DFT results

Task: estimate the r2SCAN result for orthorhombic Co9 Ge1 [Cmmm].
Answer: shear modulus 87 GPa and elastic modulus 226 GPa

Task: estimate the r2SCAN+U result for monoclinic Ba2 Ni1 O6 Pt1 [P2_1/m].
Answer: calculated minimum direct band gap 1.49 eV

Task: estimate the r2SCAN result for Zr2TiGe6 [Cmcm].
Answer: V/N 17.5 Å3/atom

Task: estimate the r2SCAN result for orthorhombic N2 O3 Y4 [Cmcm].
Answer: crystal density 5.59 g/cm^3, signed distance to the hull of all other phases (positive above) 90 meV per atom and cohesive energy E_c 6.77 eV/atom

Task: estimate the the study of adsorption in HSE06 (starting from r2SCAN's structures) result for the (100) facet of tetragonal Cd1 Hf2 O6 Sr1 [P4_2/nmc].
Answer: F adsorption energy (HSE06) 0.37 eV

Task: estimate the r2SCAN+rVV10 result for orthorhombic Na2MoO4 (sodium molybdate) [Pnma].
Answer: magnetic moment per atom 0.00 μB/atom

Task: estimate the r2SCAN, averaged at 300 K, over all directions result for tetragonal Be1 Na2 Se4 Si1 [I-4].
Answer: mean hole effective mass m_h* 0.68 mₑ

Task: estimate the r2SCAN result for NiPS [P213].
Answer: V/N 14.2 Å3/atom
In the lab, it shows a volume of 14.16 Å³/atom (diffraction).

Q: What does r2SCAN give for the (010) facet of orthorhombic Cu2 Mg1 S4 Si1 [Pmn2_1]?
A: The E_surf is 0.27 J/m².

Q: What does r2SCAN give for TiNi4Cd [F-43m]?
A: The bulk elastic modulus is 185 GPa.

Q: What does r2SCAN give for the (001) facet of tetragonal Ga3 Ir1 Ru3 Si2 [I4mm] (slab: large)?
A: The ΔE_H* (r2SCAN) is -0.31 eV, the energy of adsorption of CO (r²SCAN meta-GGA) is -1.09 eV and the atomic hydrogen adsorption energy minus CO adsorption energy from the r²SCAN meta-GGA is 0.78 eV.

Task: estimate the r2SCAN result for rhombohedral Gd2O3 (gadolinia) [R-3m].
Answer: dominant facet family's share of the equilibrium crystal shape (ECS) area 62 %, equilibrium morphology flatness 3.03, elongation of the equilibrium crystal shape 1 and particle sphericity from the Wulff construction 0.74

Task: estimate the HSE06 result for hexagonal Na3As (sodium arsenide) [P6_3cm].
Answer: calculated electronic band gap 0.69 eV

Q: What does r2SCAN give for ZrSiSb [I4/mmm]?
A: The magnetic moment per atom is 0.00 μB/atom.

Task: estimate the r2SCAN+rVV10 result for monoclinic K3 Nb1 S3 Te1 [Pm].
Answer: crystal density 2.88 g/cm^3, signed distance to the hull of all other phases (positive above) 40 meV per atom and cohesive energy E_c 3.97 eV/atom

Task: estimate the r2SCAN result for the (100) facet of cubic Al1 Au1 [P2_13].
Answer: work function 4.48 eV

Q: What does HSE06 give for orthorhombic F6 K1 Li1 O2 Sn2 [Pnma]?
A: The ΔH_f is -2.47 eV/atom.

Q: What does r2SCAN give for the (100) facet of orthorhombic Al1 Li3 O3 [C222_1]?
A: The E_surf is 0.84 J/m².

Task: estimate the r2SCAN+rVV10 result for Ca2SnON2 [P-3m1].
Answer: magnetic moment per atom 0.00 μB/atom

Task: estimate the r2SCAN result for SrHfGeO5 [C2/c].
Answer: magnetic moment per atom 0.00 μB/atom

Task: estimate the HSE06 result for cubic Cu1 Li2 P1 [F-43m].
Answer: calculated electronic band gap 1.81 eV

Task: estimate the r2SCAN+rVV10 result for the (101) facet of orthorhombic Al2 As1 Cs2 Rb1 Se3 [Pnma].
Answer: semi-local DFT ionization potential (IP) 2.63 eV and electron affinity χ from a semilocal functional 0.72 eV

Q: What does r2SCAN give for the (0001) facet of rhombohedral LaLuO3 (lanthanum lutetium oxide) [R-3]?
A: The E_surf is 0.88 J/m².

Task: estimate the r2SCAN result for Cd2SbBr2 [P21].
Answer: crystal density 5.23 g/cm^3, signed distance to the hull of all other phases (positive above) 1 meV per atom and cohesive energy E_c 2.15 eV/atom

Task: estimate the HSE06 result for tetragonal Bi1 Li3 O8 Sn2 [P4_32_12].
Answer: calculated minimum direct band gap 3.33 eV

Q: What does r2SCAN give for spinel Lu2MgS4?
A: The ΔH_f is -2.15 eV/atom.

Task: estimate the r2SCAN+rVV10 result for trigonal Sc2TeO6 (scandium tellurate) [P321].
Answer: magnetic moment per atom 0.00 μB/atom

Q: What does HSE06 give for kalininite (zinc thiochromite)?
A: The calculated electronic band gap is 1.68 eV.

Task: estimate the HSE06 result for marcasite-type ruthenium diarsenide.
Answer: calculated electronic band gap 0.95 eV
Experiment gives RuAs2 (Pnnm) a band gap of 0.8 eV.

Task: estimate the RPBE result for the (100) facet of cubic Cd3 Ge1 Ni2 [Fd-3m] (remark: on the Ni2Cd side of (100), C next to Ni, O to Cd and Ni).
Answer: dissociative adsorption barrier of gas-phase CO2 (RPBE) 1.23 eV, transition-state energy E_TS for dissociative adsorption of CO2 with the RPBE functional 1.23 eV and dissociative chemisorption energy of CO2 with fragments on neighbouring sites at the RPBE level 0.45 eV

Q: What does the study of a defect (r2SCAN+rVV10, against HSE06's band edges) give for an interstitial H atom (H_i) in γ-indium monoselenide [R3m]?
A: The defect formation energy at mid-gap under the most favorable growth conditions is 1.79 eV.

Task: estimate the r2SCAN+rVV10 result for PdTe5 [P2/m].
Answer: magnetic moment per atom 0.00 μB/atom